Simulation summary

formula	symmetry	system	experimental value	method	remark	highest Γ-point phonon frequency [cm^-1]
ZrTi2Se6	R-3	+1.5% biaxial strain in the (0001) plane	-	r2SCAN+D3(BJ)	without LO-TO splitting	275
ZnSrSeO$_{5}$	C2/c, no. 15	-	-	HISS	without LO-TO splitting	839
OsOBr$_{2}$	Immm, no. 71	on the lattice of OsOCl2	-	r2SCAN+D3(BJ)	without LO-TO splitting	868
TaSi	P2$_{1}$3, no. 198	-	-	r2SCAN	without LO-TO splitting	422
α-SnSe	Pnma, no. 62	+1.6% uniaxial strain along [100], other dimensions held	-	rVV10	without LO-TO splitting	171
Al$_{2}$GaHf	P4/mmm, no. 123	-	-	LDA	without LO-TO splitting	319
RuPSe	P2$_{1}$/c, no. 14	at 12 GPa	-	PET-MAD-S 1.6 (machine-learned potential)	without LO-TO splitting	405
Ni$_{2}$TaSi$_{2}$	I4/mmm, no. 139	-	-	MACE-MPA-0 (machine-learned potential)	without LO-TO splitting	532
V2CSb	P63/mmc	-	-	HSE06	without LO-TO splitting	671
CoTa$_{2}$	I4/mcm, no. 140	-2% biaxial strain in the (001) plane	-	EAM (force field)	without LO-TO splitting	291
cubic diamond (C)	-	+3.38% shear strain between [001] and [110]	unstrained C (diamond, Fd-3m): highest zone-centre phonon 1332 cm⁻¹ (single crystal, T2g, Raman)	LDA	without LO-TO splitting	1367
ZrSe2	Pnma	-	-	PBEsol	without LO-TO splitting	256
GaAl$_{2}$Ag$_{3}$Sc$_{3}$Li$_{3}$	Imm2, no. 44	-	-	PBEsol	without LO-TO splitting	400
Pt3Ni2Ag	P4/mmm	-	-	PET-OMat-S (machine-learned potential)	without LO-TO splitting	234
CuNiMo	P-6m2, no. 187	-	-	EAM (force field)	without LO-TO splitting	246
TiRb$_{2}$Cl$_{4}$Br$_{2}$	I4/mmm, no. 139	+1.6% biaxial strain in the (001) plane	-	PET-OMat-S+D3(BJ) (machine-learned potential)	without LO-TO splitting	320
CdBeSi$_{2}$As$_{4}$	I-4, no. 82	-	-	PET-OMAD-S (machine-learned potential)	without LO-TO splitting	489
NiPd$_{4}$	I4/mmm, no. 139	-2% uniaxial strain along [110]	-	MACE-MPA-0 (machine-learned potential)	without LO-TO splitting	222
MnTiF6	Fm-3m	+2% uniaxial strain along [111]	-	PBEsol	without LO-TO splitting	614
PtS	P4$_{2}$/mmc, no. 131	-	-	PBEsol	without LO-TO splitting	478
AgZrHfMg	P4mm, no. 99	-	-	PBEsol	without LO-TO splitting	228
VScO$_{4}$	Cmcm, no. 63	-	VScO4 (I41/a): highest zone-centre phonon 826.1 cm⁻¹ (powder, Raman)	PET-OMAD-S (machine-learned potential)	without LO-TO splitting	921
ordered In$_{0.75}$Ga$_{0.25}$P$_{0.75}$Sb$_{0.25}$	R3m, no. 160	on the lattice of In3GaAs3Sb	-	PBEsol	without LO-TO splitting	314
InLuFr$_{2}$I$_{6}$	Fm-3m, no. 225	-	-	r2SCAN+D3(BJ)-ATM	without LO-TO splitting	131
YScCu2Ga2	P-3m1	at 3 GPa	-	PBEsol	without LO-TO splitting	254
CuSrGe	P6$_{3}$/mmc, no. 194	-0.8% biaxial strain in the (11-20) plane	-	PBEsol	without LO-TO splitting	231
GaZnRhIr	F-43m, no. 216	-	-	optB86b-vdW	without LO-TO splitting	219
Te$_{2}$O$_{3}$F$_{2}$	P-1, no. 2	+1% biaxial strain in the (001) plane	-	rVV10	without LO-TO splitting	663
Al$_{2}$CO	R-3m, no. 166	-	-	PET-OMat-S (machine-learned potential)	without LO-TO splitting	732
Zn$_{2}$AuCaSi	I4mm, no. 107	-1.2% uniaxial strain along [100]	-	HSE06	without LO-TO splitting	334
AsSeBr	P2$_{1}$/m, no. 11	-	-	r2SCAN+D3(BJ)-ATM	without LO-TO splitting	260
RbO$_{2}$Cl	Cmcm, no. 63	on the lattice of KO2Cl	-	PBEsol	without LO-TO splitting	830